Computed values

Compound  Symmetry  System  experiment  Functional  Remark  Result
TiMoTe4  No. 187  -  -  r2SCAN  doubtful: it includes the strain energy of another functional's geometry  formation energy -0.50 eV/atom
ordered Ta2.5Nb0.5N5  No. 38  -  -  PBEsol  -  hole mass (harmonic mean over directions) 0.527 m_e; shear modulus (Hill average) 100.2 GPa; Young's modulus (Hill average) 265.6 GPa; highest zone-centre vibration of the computed cell 875.4 cm⁻¹; energy of mixing from Ta3N5 and Nb3N5 in the Cmcm structure 1.476 meV/atom; Poisson's ratio (Hill average) 0.325
InB4PSb3As  P1  -  -  r2SCAN  -  mean electronic relative permittivity 13.35; long-wavelength refractive index (mean over directions) 3.653
MgZn3S3Se  Amm2  -3% biaxial strain in the (001) plane, other dimensions held  -  PBEsol  without LO-TO splitting  highest zone-center phonon frequency 388 cm-1
TaNb2Au6Ga3  No. 65  -  -  MACE-MPA-0 (machine-learned potential)  -  formation energy -0.13 eV/atom
Nb2O2I3Br  No. 1  -  -  r²SCAN+D3(BJ)  -  mean distance from I to its 2 nearest neighbours 2.852 Å
ZrNbAl4  F-43m  -  -  r2SCAN  without LO-TO splitting  highest zone-center phonon frequency 524 cm-1
ordered MgS0.5Te0.5  No. 160  -  -  r2SCAN  -  calculated band gap 2.08 eV
CNH6F  R3m  -  -  PBEsol+D3(BJ)  -  lowest optical phonon at the zone centre (negative if imaginary) 141.8 cm⁻¹
VPd2Pt  No. 123  -1.6% biaxial strain in the (100) plane  -  PBEsol+DMFT  -  largest lasting moment of a d shell in the paramagnet 1.433 μB; largest instantaneous moment of a d shell 2.277 μB; mass enhancement of the quasiparticles 2.241
NaBrF2  No. 194  at 16 GPa  -  PET-OMAD-S (machine-learned potential)  -  lowest optical phonon at the zone centre (negative if imaginary) -97.63 cm⁻¹
Ta4Nb4MnFe  No. 65  -  -  HSE06  -  density of states within about 0.4 eV of the Fermi level 0.578 states/eV per atom; highest zone-centre vibration of the computed cell 281.4 cm⁻¹
InZrAg  No. 194  -  -  WC  -  density of states within about 0.2 eV of the Fermi level 0.774 states/eV per atom
Hf2NbAl  No. 123  -  -  SCAN  -  density of states within about 0.2 eV of the Fermi level 1.074 states/eV per atom; mean Fermi velocity 3.082 10⁵ m/s
ceria (ceric oxide)  -  +0.5% biaxial strain in the (111) plane  unstrained CeO2 (cubic fluorite, Fm-3m): highest zone-centre phonon 464 cm⁻¹ (ceramic, 300 K, Raman scattering)  PBEsol  without LO-TO splitting  highest zone-center phonon frequency 432 cm-1
MoAu3Zn2  No. 123  -  -  LDA  -  density of states within about 0.2 eV of the Fermi level 0.434 states/eV per atom